DFT results

Crystal  Space group  Case  Method  Remark  Result  lab value
Ba$_3$IBr$_2$F$_3$  No. 129  -  DFT (r2SCAN)  -  volumetric mass density 5.18 g/cm3; energy above the convex hull of competing phases 2 meV atom⁻¹; atomisation energy per atom 4.77 eV per atom  -
CdXe$_2$Br$_2$  No. 164  -  r2SCAN+rVV10  -  magnetic moment 0.00 μB per atom  -
CoSr$_2$SbO$_6$  No. 12  NM calculation  r2SCAN+U  -  average volume per atom 11.8 Å³/atom  -
lanthanum vanadium arsenide (La$_3$VAs$_5$)  No. 193  -  DFT (PBE)  -  average volume per atom 23.1 Å³/atom  -
gadolinium copper bromide (GdCu$_2$Br$_5$)  No. 87  -  r2SCAN+rVV10  -  max. atomic moment 6.96 μB; magnetization 0.00 T; E(lowest non-FM order) − E(FM) -1 meV per magnetic atom  -
calcium copper oxide (Ca$_2$CuO$_3$)  No. 63  -  DFT (r2SCAN)  -  volumetric mass density 4.07 g/cm3; energy above the convex hull of competing phases 46 meV atom⁻¹; atomisation energy per atom 5.14 eV per atom  Ca2CuO3 (Immm): density = 4.28 g/cm³ (single crystal, directly measured density)
rubidium platinum oxide (Rb$_2$Pt$_3$O$_8$)  No. 51  -  r2SCAN+rVV10  the magnetic order is undecided  max. atomic moment 0.22 μB; magnetization 0.00 T; E(lowest non-FM order) − E(FM) -1 meV per magnetic atom  -
lithium nickel chromium oxide (LiNi$_2$CrO$_4$)  No. 74  -  r2SCAN+U  -  average volume per atom 8.8 Å³/atom  -
BiSrO$_2$Br  No. 11  -  DFT (PBE)  -  formation energy -1.94 eV per atom  -
NaV2Br6  Fdd2  transition: Curie  PBE+U linear response  -  Weiss temperature from linear-response exchange parameters 80 K; magnon bandwidth from linear-response theory 36 meV; D$_{sw}$ (linear response) 48 meV Å²  -
intermetallic Au$_4$Al  No. 124  -  DFT (r2SCAN)  -  volumetric mass density 15.39 g/cm3; energy above the convex hull of competing phases 78 meV atom⁻¹; atomisation energy per atom 3.59 eV per atom; density of states at the Fermi level 0.23 per eV per atom  Au4Al (cubic): density = 16.38 g/cm³ (X-ray density from lattice constant)
silver telluride (AgTe$_3$)  No. 14  -  DFT (r2SCAN)  -  average volume per atom 32.0 Å³/atom  AgTe3 (R3m): volume = 28.44 Å³/atom (diffraction)
(C3N3Cl3)(Cl2)2  Cm  -  PBE+D3  -  calculated lowest direct bandgap 2.73 eV  -
TaVCo2  Fm-3m  -  DFT (r2SCAN)  -  B$_0$ 212 GPa  -
Li2Ge2Se5  Cmc21  -  DFT (r2SCAN)  -  magnetic moment 0.00 μB per atom  -
Ca$_2$K$_4$Sb$_2$Te  No. 139  start: HSE06  derived from G0W0@HSE06  -  E$_g$(G0W0) − E$_g$(HSE06) 0.65 eV  -
molybdenum oxide (MoO$_3$)  No. 14  -  r2SCAN+rVV10  -  G 43 GPa; Young's modulus (Y) 99 GPa  -
Ba$_3$As$_2$S$_8$  No. 5  -  DFT (r2SCAN)  -  volumetric mass density 3.82 g/cm3; energy above the convex hull of competing phases 11 meV atom⁻¹; atomisation energy per atom 4.03 eV per atom  -
TlLu2AsS2  P-3m1  -  rev-vdW-DF2  -  average volume per atom 24.2 Å³/atom  -
K2TiTeO6  Fm-3m, No. 225  -  DFT (PBE)  -  formation energy -1.84 eV per atom  -
rubidium lithium phosphide (Rb$_2$LiP)  No. 63  -  HSEsol  -  formation energy -0.39 eV per atom  -
intermetallic Ho$_3$Al$_{11}$  No. 71  -  DFT (PBE)  -  volumetric mass density 4.85 g/cm3; energy above the convex hull of competing phases 44 meV atom⁻¹; density of states at the Fermi level 0.34 per eV per atom  -
nickel manganese oxide (Ni$_4$MnO$_5$)  No. 15  -  r2SCAN+U  -  max. atomic moment 4.17 μB; magnetization 0.00 T; E(lowest non-FM order) − E(FM) -99 meV per magnetic atom  -
KPF$_6$  No. 148  -  hybrid DFT (HSE06)  -  calculated lowest direct bandgap 10.29 eV  -
intermetallic ScPt$_2$Be$_3$  No. 191  -  DFT (r2SCAN)  -  magnetic moment 0.00 μB per atom  -
intermetallic LaPdIn  No. 189  -  DFT (PBE)  -  magnetic moment 0.00 μB per atom  -
lanthanum osmium oxide (La$_3$Os$_2$O$_{10}$)  No. 12  -  DFT (r2SCAN)  -  formation energy -2.54 eV per atom  -
Ag$_3$SbS$_3$  No. 146  -  DFT (r2SCAN)  -  average volume per atom 27.7 Å³/atom  Ag3SbS3 (R3c): volume = 21.94 Å³/atom (diffraction)
intermetallic Cs$_3$SrCa$_2$Bi$_3$  No. 59  -  r2SCAN+rVV10  -  formation energy -0.91 eV per atom  -
Mn$_3$O$_{10}$S$_2$  No. 2  -  DFT (r2SCAN)  -  formation energy -1.71 eV per atom  -
thorium cadmium nitride (Th$_3$CdN)  No. 221  -  DFT (r2SCAN)  -  average volume per atom 25.1 Å³/atom  -
vanadium oxide (VO)  No. 187  -  r2SCAN+U  -  volumetric mass density 5.51 g/cm3  VO (rock-salt, Fm-3m): density = 5.758 g/cm³ (287 K)